Simulation summary

Within r2SCAN+SOC, Ru2AuGa4 (space group I4/mmm) is found to have a cell volume per atom of 15.7 Å^3/atom.
When SrS (Fm-3m) is measured, the volume is 27.14 Å³/atom (diffraction). rock-salt SrS (space group No. 225) was studied in rSCAN, where its cell volume per atom equals 27.5 Å^3/atom.
Al3GaPAsSb2 (space group No. 38) was studied in r2SCAN+D3(BJ), where its cell volume per atom equals 24.9 Å^3/atom.
Within PBEsol, ZrTa2VSi2 (space group No. 8) is found to have a cell volume per atom of 15.8 Å^3/atom.
CdHgZn4Se6 (space group No. 156) was studied in PBEsol, where its cell volume per atom equals 24.3 Å^3/atom.
B2NP (space group No. 115) (+1.2% biaxial strain in the (110) plane) was studied in PBEsol, where its cell volume per atom equals 8.7 Å^3/atom.
Co2NiAl (space group P4/mmm) was studied in r2SCAN+rVV10, where its cell volume per atom equals 11.2 Å^3/atom.
Within PBEsol, MgZnSi2P4 (space group No. 8) is found to have a cell volume per atom of 19.8 Å^3/atom.